At the PET-OMAD-S (machine-learned potential) level, CsRbS (#166) shows a volume of 40.3 Å³ per atom.
According to r²SCAN, Heusler ScPd2Sn ([001] axis strained uniaxially by +1%) has a resistivity at 300 K of 47.8 μΩ cm. Experimentally, unstrained ScPd2Sn (Fm-3m) has a resistivity of 86.38 μΩ cm (polycrystal, 300 K, ac van der Pauw four-probe).
According to r²SCAN, Rh2Sn3Pb (Fmm2) has a volume of 20.3 Å³ per atom.
At the HSE level, Pb5S4Te (R-3m) shows a calculated smallest direct gap of 0.902 eV.